Task: estimate the DFT-LDA result for Ta8Ru3Zn (space group P4/mmm).
Answer: DOS within ~0.4 eV of E_F 0.749 states/eV per atom

Task: estimate the GGA-PBEsol result for Mn3Al2B2 (space group Cmmm, orthorhombic) (moments aligned ferromagnetically).
Answer: DOS within ~0.4 eV of E_F 0.671 states/eV per atom, spin polarization P close to the Fermi level -27.16 % and highest spin moment of any atom 1.670 μB

Task: estimate the DFT-LDA result for ferrous oxide (space group I4/mmm, tetragonal) (fixed FeN cell).
Answer: DOS within ~0.4 eV of E_F 1.570 states/eV per atom and highest spin moment of any atom 2.541 μB
Experiment gives FeO (Fm-3m) an ordered moment of 4.03 μB (for Fe, for the composition Fe₀.₉₉O, at 8 K, by neutron diffraction, on a powder).

Q: What does DFT-LDA give for ordered TaReS3.5Te0.5 (space group P3m1, trigonal)?
A: The DOS within ~0.4 eV of E_F is 0.663 states/eV per atom.

Q: What does GGA-PBEsol give for Ti2CrPt9 (space group P4/mmm)?
A: The DOS within ~0.4 eV of E_F is 0.707 states/eV per atom, the spin polarization P close to the Fermi level is 43.79 % and the highest spin moment of any atom is 3.014 μB.

Q: What does AM05 give for LaY3Ag4O4 (space group I4mm, tetragonal) ((100) biaxial strain, ε = -2%)?
A: The DOS within ~0.4 eV of E_F is 0.225 states/eV per atom.

Q: What does r²SCAN+D3(BJ) give for Al2In4N3As3 (space group Amm2, orthorhombic)?
A: The DOS within ~0.4 eV of E_F is 0.111 states/eV per atom.

Q: What does OFR2 give for Cr3Mo3Si2 (space group R-3, rhombohedral) (under 2.5 GPa pressure)?
A: The DOS within ~0.4 eV of E_F is 0.605 states/eV per atom.

Task: estimate the r²SCAN result for Hf3GeN2 (space group P63/mmc, hexagonal).
Answer: DOS within ~0.4 eV of E_F 0.294 states/eV per atom

Task: estimate the r²SCAN+rVV10 result for Ta2Nb2Cr6CoNi (space group P2/m, monoclinic).
Answer: DOS within ~0.4 eV of E_F 1.199 states/eV per atom

Q: What does AM05 give for FeSi5 (space group I4/mcm) (-2% biaxial strain in the (001) plane)?
A: The DOS within ~0.4 eV of E_F is 0.485 states/eV per atom.

Q: What does vdW-DF-C09 give for Hf2TiPd2Ni2Bi4 (space group Pm, monoclinic) (under 8 GPa pressure)?
A: The DOS within ~0.4 eV of E_F is 0.556 states/eV per atom.